orthorhombic dicalcium germanide by r2SCAN → atomic volume 27.7 Å^3/atom; vs experiment: Ca2Ge (P63mc): volume = 31.39 Å³/atom (diffraction)
Ba2GdInTe5 (Cmc21) by B3LYP (remark: in its own antiferromagnetic order) → net magnetic moment μ 0.00 μB per atom
Th3N4 (thorium(IV) nitride) (R-3m) by PBEsol → cell parameter a 3.854 Å, unit-cell edge length c 26.914 Å; vs experiment: a = 3.87, c = 27.39 Å (hexagonal)
Tl3AsSe3 (R3m) by optB88-vdW → G_iso 6.41 GPa, isotropic Young's modulus 17.5 GPa, effective isotropic Poisson ratio 0.365, elastic stiffness constant C11 29.4 GPa, elastic stiffness constant C12 16.0 GPa, elastic stiffness constant C13 18.5 GPa; vs experiment: C11 = 33.9 GPa (acoustic velocity)
AsNaS2 (P21/c) by RPBE (remark: it relaxed far from the starting structure) → atomic volume 27.5 Å^3/atom; vs experiment: volume = 23.00 Å³/atom (diffraction)
Pb7Bi4Se13 (C2/m) by r2SCAN+rVV10 → crystal cohesive energy 3.36 eV atom⁻¹
AsCV2 MAX phase by HSE06+D3 → spin contribution to the V magnetic moment 0.00 μ_B
Ba4Cl2Ge3S9 (P63), r2SCAN+rVV10 optimized structure by G0W0@r2SCAN → calculated minimum direct energy gap 4.53 eV; vs experiment: band gap = 2.91 eV (hexagonal)
RbBiGeS4 (P21/c) by PBEsol → E_form -0.67 eV atom⁻¹
rock-salt CaSe (Fm-3m) by PBE0 (remark: without LO-TO splitting) → highest Γ-point phonon frequency 177 cm⁻¹; vs experiment: highest zone-centre phonon = 168 cm⁻¹ (single crystal, infrared reflection)
chiolite Al3F14Na5 by PBE0 → calculated minimum direct energy gap 9.81 eV
orthorhombic yttrium barium copper oxide by optB86b-vdW (remark: the same as without the splitting, since it is a metal in optB86b-vdW) → highest Γ-point phonon frequency including LO-TO splitting 577 cm⁻¹
NaB3O5 (sodium triborate) (P21/c) by PBEsol → calculated band gap 5.31 eV
rhombohedral boron carbide (R-3m) by r2SCAN+D4 → bulk modulus K 238 GPa; vs experiment: bulk modulus = 254 GPa (rhombohedral, 298 K)
B2 cobalt aluminide (Pm-3m) by revPBE → atomic volume 11.8 Å^3/atom
Co3Nb (P63mc) by vdW-DF3-opt2 → spin contribution to the Nb magnetic moment 0.19 μ_B, spin contribution to the Co magnetic moment 1.35 μ_B
CeTe3 (cerium tritelluride) (Cmcm) by r2SCAN+D3 → E_form -1.18 eV atom⁻¹
NaV2O4 (C2/c) by revPBE → net magnetic moment μ 0.43 μB per atom
AuCu3-type uranium trialuminide by HSEsol → spin contribution to the U magnetic moment 2.38 μ_B
Ba3Er2P4S16 (Pbcn) by rev-vdW-DF2 → cell parameter a 19.020 Å, b-axis lattice constant 10.211 Å, unit-cell edge length c 12.555 Å; vs experiment: a = 19.078, b = 10.241, c = 12.568 Å (293 K, diffraction, on the paper's own axes)
Na2O12Se4Zn3 (C2/c) by PBEsol → E_form -1.24 eV atom⁻¹
cubic perovskite potassium cobalt fluoride, using the r2SCAN+U-optimized structure by r2SCAN+U with independent particles and G0W0's gap → optical dielectric constant 2.20; vs experiment: electronic permittivity = 2.18 (infrared reflectivity fit)
bixbyite indium oxide (Ia-3) by HSE06 → calculated minimum direct energy gap 2.63 eV; vs experiment: band gap = 2.8 eV (cubic)
monoclinic germanium phosphide by PET-OMATPES (a learned potential that was trained on r2SCAN), at its own relaxed structure and not DFT's → atomic volume 22.9 Å^3/atom; vs experiment: volume = 20.75 Å³/atom (90 K, diffraction)